formula  space group  system  theory  remark  result  expt.
Ga-Al-Bi compound Ga₂AlBi₃  P3m1, #156  -  PBE+D3(BJ)  doubtful  density of states within about 0.4 eV of the Fermi level 0.088 states/eV per atom  -
orthorhombic MnCoSi  Pnma  -  PBE  -  density of states within about 0.4 eV of the Fermi level 0.627 states/eV per atom; spin polarisation near the Fermi level -26.72 %; largest spin moment on one atom 2.892 μB  ordered moment 2.6 μB (for Mn, 4.2 K, neutron diffraction)
LaYAl<sub>2</sub>O<sub>6</sub>  R32  -  LDA  -  hole mass (harmonic mean over directions) 0.968 m_e; highest zone-centre vibration of the computed cell 768.2 cm⁻¹  -
LiAg2In2  R-3m  -  PBE  doubtful: the cell and its end members may not have kept one structure  energy of mixing from Li3In2 and Ag3In2 in the R-3m structure -50.36 meV/atom  -
Ag<sub>3</sub>AsO<sub>4</sub>  P-43n  neutral oxygen self-interstitial, simulation box of 32 atoms  r2SCAN  -  largest shift of a host atom 0.320 Å  -
TiTaNbC<sub>3</sub>  P3m1  -  PBE  -  density of states within about 0.4 eV of the Fermi level 0.334 states/eV per atom  -
Fe<sub>3</sub>Ni<sub>2</sub>  R-3m  (0001) surface, slab thickness = 4.1 Å  LDA  -  calculated band gap 0.00 eV  -
ordered W<sub>0.6</sub>Mo<sub>0.4</sub>  C2/m  (001) surface, slab thickness = 14.9 Å  PBEsol  -  work function 3.93 eV  -
BiInSe<sub>3</sub>  C2/m  two-dimensional (2D) nanosheet, 1-layer  HSE06@PBE  -  calculated band gap 1.06 eV  BiInSe3 (alloy, R-3m): band gap 0.85 eV (film, optical)
MgAl<sub>2</sub>S<sub>4</sub>  R-3m  two-dimensional (2D) nanosheet, 2 ML  r2SCAN+D4  doubtful: the result may have an error that comes from the set-up or the analysis  electron effective mass 0.33 electron masses  -
Mg7ZnO8  P2/m  Cl substituting for O (site 4 of 4), 6.25% Cl  r2SCAN  -  lattice constant a 5.242 Å; lattice constant b 3.038 Å; lattice constant c 10.16 Å; mean distance from the doped site to its 6 nearest neighbours 2.364 Å; change in volume per atom 7.024 %  -
rh-In<sub>2</sub>O<sub>3</sub>  -  (0001) surface, slab thickness = 9.8 Å  PBE+D3(BJ)  -  calculated smallest direct gap 1.442 eV  bulk In2O3 (Ia-3): band gap 2.61 eV
PtAu  P4/mmm  -  optB88-vdW  -  bulk modulus 191 GPa  -
rutile-type SiO<sub>2</sub>  -  silicon-site tin, 1/8 substitution  LDA  -  lattice constant a 4.248 Å; lattice constant c 2.739 Å; mean distance from the doped site to its 6 nearest neighbours 1.972 Å; change in volume per atom 6.727 %  -
B<sub>4</sub>PN<sub>3</sub>  Cm  -  GFN1-xTB (tight binding)  -  electron effective mass 1.96 electron masses  -
NaTl-type LiCd  Fd-3m  -  PW91  -  density of states within about 0.4 eV of the Fermi level 0.338 states/eV per atom  -